DFT results

r²SCAN gives the neutral point defect Hf<sub>Pt</sub> (next to 12 Pt) in Hf1 Pt7 (C2/m, monoclinic) (32 atoms per supercell) a mean outward shift of the defect site's first shell of neighbours of -0.008 Å and a largest shift of a host atom of 0.037 Å.
PET-OMat-S (machine-learned potential) gives RbCaCl<sub>3</sub> (rubidium calcium trichloride) (P4/mbm, tetragonal) an energy of formation of -2.4 eV per atom.
r²SCAN+D3(BJ) gives the (100) surface of Mg7InSn2 (I4/mmm) (4.8 Å film) a work function of 3.7 eV.
r²SCAN gives Al substituting for Ni in Ba3NiO4 (R-3c) (1 in 4) a lattice constant a of 7.847 Å, a lattice constant c of 16.62 Å, a mean distance from the doped site to its 3 nearest neighbours of 1.698 Å and a change in volume per atom of 0.198 %.
HSE06 predicts that Cu2 Y1 Zn1 (Pnma, orthorhombic) has a density of states within about 0.4 eV of the Fermi level of 0.423 states/eV per atom.
PBEsol predicts that the point defect Sn<sub>Y</sub> in C3 N6 Y2 (C2/m, monoclinic) (1 in every 6 substituted) has a substitution energy of 6.4 eV.
MACE-MPA-0 (machine-learned potential) gives Au2 In3 Pt1 Y3 (P-62m, hexagonal) an energy of formation of -0.9 eV per atom.
HSE06 gives Hg substituting for Zn in Mg5ZnO6 (P-3m1) (1 in 4) a substitution energy of 4.1 eV.
HSE06 gives As3 Ga4 P1 (P3m1, trigonal) a calculated widest gap near the Fermi level of 1.380 eV and a calculated gap between filled and empty levels of 1.380 eV. Experiment gives As3 Ga4 P1 (alloy, F-43m) a band gap of 1.72 eV (film, photoluminescence).
HSE06 gives the neutral point defect Si<sub>Ge</sub> (site 4 of 7) in C3 Ge7 Si2 (Cm, monoclinic) (36-atom supercell, referenced to the pure elements) (remark: doubtful: it includes the strain energy of another functional's geometry) a defect formation energy of -0.5 eV.
MS0 gives a (1 1 0) slab of Al2 As1 Bi1 (I-42d, tetragonal) (film thickness 6.4 Å) (remark: doubtful: the gap is so narrow that the bands may be crossed or inverted) a calculated band gap of 0.1 eV.
MACE-MPA-0 (machine-learned potential) predicts that a (1 0 0) slab of Sb1 Se1 U1 (P4/nmm, tetragonal) (film thickness 8.2 Å) has a surface energy of 0.7 J/m².
HSEsol gives a thin film exposing the (001) face of Cu4 Pt1 (roughly 7 Å in thickness, outermost Cu sites occupied by Co) a net moment of 0.9 μB per atom.
BEEF-vdW predicts that a neutral Ga vacancy (site 3 of 3) in Mg2PdGa8 (P4/mmm) (33-atom cell, from the pure elements) (remark: doubtful: it includes the strain energy of another functional's geometry) has a defect formation energy of 0.3 eV.
LDA+U gives a (0001) slab of Cu1 Fe1 O3 (R-3, rhombohedral) (film thickness 9.1 Å) (remark: not the ground state) a largest spin moment on one atom of 3.411 μB.
HSE06 gives a (1 0 0) slab of Ru2 Sn1 U2 (P4/mbm, tetragonal) (film thickness 11.2 Å) a density of states within about 0.2 eV of the Fermi level of 0.529 states/eV per atom.
HSEsol predicts that the point defect Pb<sub>Ni</sub> in B20 nickel monosilicide (P2<sub>1</sub>3, cubic) (25% Pb-doped) has a density of states within about 0.4 eV of the Fermi level of 0.383 states/eV per atom.
LDA gives a (110) film of Ru2Rh2NiAl5 (about 8 Å thick, with Ir for the outermost Ru) a calculated band gap of 0.0 eV.
r²SCAN+SOC gives the neutral point defect V<sub>Si</sub> in Hf1 Si2 Ta3 (Fmm2, orthorhombic) (36-atom supercell, referenced to the pure elements) (remark: doubtful: it includes the strain energy of another functional's geometry) a defect formation energy of 3.8 eV.
PBEsol predicts that As1 P3 Rh4 Ti4 (P-43m, cubic) has a bulk modulus of 185 GPa.
rev-vdW-DF2 predicts that Cu4Si (I4/m) (remark: doubtful: it includes the strain energy of another functional's geometry) has an energy of formation of 0.0 eV per atom.
BEEF-vdW gives YRh2Ga2 (P4/nmm) (remark: doubtful: it includes the strain energy of another functional's geometry) an energy of formation of -0.8 eV per atom.
HSEsol gives a (11-20) slab of Se2 Y3 (R-3c, rhombohedral) (film thickness 13.7 Å) a work function of 2.6 eV.
r²SCAN predicts that the (11-20) surface of Sc3C (R-3m) (4.9 Å film) has a work function of 3.2 eV.
PBEsol gives a (11-20) slab of Cu3 Ni2 Pt1 (P3m1, trigonal) (film thickness 3.9 Å) a work function of 4.8 eV.
r²SCAN predicts that Nb16 Ta1 Ti1 (C2/m, monoclinic) has a density of states within about 0.4 eV of the Fermi level of 1.359 states/eV per atom.
PBEsol gives the neutral point defect H<sub>i</sub> in Al2 Hf6 N1 (Fm-3m, cubic) (36-atom supercell, referenced to the pure elements) a defect formation energy of -0.5 eV.
HSE06+D3(BJ) predicts that the point defect Te<sub>S</sub> (site 3 of 3) in Mo2 S3 Se1 (P-6m2, hexagonal) (1 in every 18 substituted) has a calculated widest gap near the Fermi level of 1.024 eV and a calculated gap between filled and empty levels of 1.024 eV. Experiment gives Mo2 S3 Se1 (alloy, P63/mmc) an optical gap of 1.79 eV (1 layer, photoluminescence).
PBEsol gives Ga5 N3 S1 Se2 (Pmm2, orthorhombic) a calculated band gap of 0.0 eV.
rev-vdW-DF2 predicts that Al1 Co1 Si1 (F-43m, cubic) has a density of states within about 0.4 eV of the Fermi level of 0.648 states/eV per atom.
optPBE-vdW gives Au2HgSiSSe3 (Cm) a volume of 26 Å³ per atom.
HSE06 gives the neutral point defect V<sub>In</sub> (next to 1 Au, 3 Pd and 6 Sn) in Au3 In3 Pd1 Sn3 (P3m1, trigonal) (30 atoms per supercell) (remark: doubtful) a density of states within about 0.4 eV of the Fermi level of 0.328 states/eV per atom.